Crystal; Symmetry; Case; Theory; Remark; Result; experiment
ZnTe; P63/mmc; on the lattice of MnTe; DFT (LDA); -; "density of states within about 0.2 eV of the Fermi energy 0.287 states/eV per atom; average v_F 5.049 10⁵ m/s"; -
NiPdGe; P4/nmm; -; MACE-MPA-0 (machine-learned potential); -; formation enthalpy -0.46 eV atom⁻¹; -
vacancy-ordered double perovskite PtK2I6; No. 225; -; HSE06@PBE; -; calculated lowest direct bandgap 1.145 eV; PtK2I6 (P4/mnc): band gap 1.36 eV (powder)
Cd3SeTe2; No. 164; -; DFT (PBE); -; "theoretical density 6.857 g cm⁻³; mean nearest-neighbour distance 2.979 angstrom; lattice parameter a 4.226 angstrom; unit-cell edge length c 10.51 angstrom; average nearest-neighbor distance at the 6-coordinate Cd site 3.005 angstrom"; -
CuPt-ordered Ga2PAs; -; +2% biaxial strain in the (0001) plane, other dimensions held; MACE-MPA-0 (machine-learned potential); without LO-TO splitting; highest-frequency Γ mode without LO–TO splitting 323 cm⁻¹; -
tetragonal PbTiO3; P4mm; -0.8% uniaxial strain along [110]; DFT (PBEsol); -; minimum optical phonon frequency ω_min at the Γ point (imaginary modes negative) 93.24 cm⁻¹; -
Ga4N3As; No. 160; -; DFT (r2SCAN); -; density of states within about 0.2 eV of the Fermi energy 0.141 states/eV per atom; -
NiPS3; No. 12; +3% uniaxial strain along [100], other dimensions held; PBE+D3(BJ); not the ground state; "density of states within about 0.2 eV of the Fermi energy 0.271 states/eV per atom; degree of spin polarisation around E_F -3.12 %; max. atomic spin moment m_s 1.200 μ_B; E(ε) − E(0) 6.585 meV atom⁻¹; stress along the uniaxial loading direction (positive for tension) 4.040 GPa"; unstrained NiPS3 (monoclinic layered honeycomb, C2/m): ordered moment 1.05 μB (for Ni, quoted from earlier experiment)
GaIn3Se2S2; No. 156; -; PBE+D3; -; m_h* (harmonic average over directions) 0.288 mₑ; -
SnTiS4; No. 74; +1% uniaxial strain along [010]; DFT (LDA); -; "E(ε) − E(0) 0.345 meV atom⁻¹; stress along the uniaxial loading direction (positive for tension) 0.538 GPa"; -
LaOBiS2; No. 129; -; r²SCAN+rVV10; -; minimum optical phonon frequency ω_min at the Γ point (imaginary modes negative) -78.78 cm⁻¹; -
AlCoMnNb; No. 216; -; rSCAN; -; average electron effective mass 0.90 mₑ; -
GeBi4Te7; P-3m1; -; hybrid DFT (HSE06); -; calculated bandgap 0.75 eV; band gap 0.17 eV (layered, alternating Bi2Te3 quintuple and GeBi2Te4 septuple layers, PbBi4Te7 type, single crystal, 23 K, ARPES)
C2SiN4; No. 9; +2.25% shear strain between [010] and [001]; DFT (PBE); doubtful: the k-points may have missed a band edge, or a crossing of bands; average electron effective mass 1.26 mₑ; -
chalcopyrite AgInS2; I-42d; -2% biaxial strain in the (110) plane; DFT (PBEsol); -; "E(ε) − E(0) 5.165 meV atom⁻¹; direction-averaged in-plane stress σ_ip (positive for tension) -1.724 GPa"; -
WO3; No. 204; -; PET-OMat-S (machine-learned potential); -; mean atomic volume 14.3 A^3/atom; WO3 (P21/c): volume 13.24 Å³/atom (diffraction)
alpha-Ta5Si3; I4/mcm; -1% biaxial strain in the (110) plane; DFT (r2SCAN); -; "density of states within about 0.4 eV of the Fermi energy 0.335 states/eV per atom; E(ε) − E(0) 4.535 meV atom⁻¹; direction-averaged in-plane stress σ_ip (positive for tension) -4.645 GPa"; -
LaP5; No. 11; +1.5% biaxial strain in the (001) plane; MACE-MPA-0+D3(BJ) (machine-learned potential); doubtful: it relaxed to a cell whose proportions differ from the given one's by over 8%; mean atomic volume 19.6 A^3/atom; -
Al2VP3O12; No. 5; -; DFT (r2SCAN); -; net spin moment 0.11 μB/atom; -
AlGaN2; No. 156; -; GW (G₀W₀@PBE); -; calculated bandgap 4.06 eV; -
1T-SnSe2; No. 164; -1.5% biaxial strain in the (0001) plane; HSE06@PBE; -; calculated lowest direct bandgap 1.758 eV; unstrained SnSe2 (CdI2 type, P-3m1): smallest direct gap 1.97 eV (single crystal, 77 K, allowed direct transitions, optical absorption edge)
InSc3N4; No. 12; -; DFT (PBE); -; static dielectric constant 50.0; -
Ga2AsSb; No. 156; -; DFT (PBEsol); -; mean atomic volume 25.6 A^3/atom; -
GaB2As3; No. 44; -; DFT (PBE); -; "lattice parameter a 3.589 angstrom; b-axis lattice constant 10.83 angstrom; unit-cell edge length c 5.174 angstrom; theoretical density 5.219 g cm⁻³; mean nearest-neighbour distance 2.153 angstrom; shortest B–neighbor distance in the first coordination shell 2.104 angstrom"; -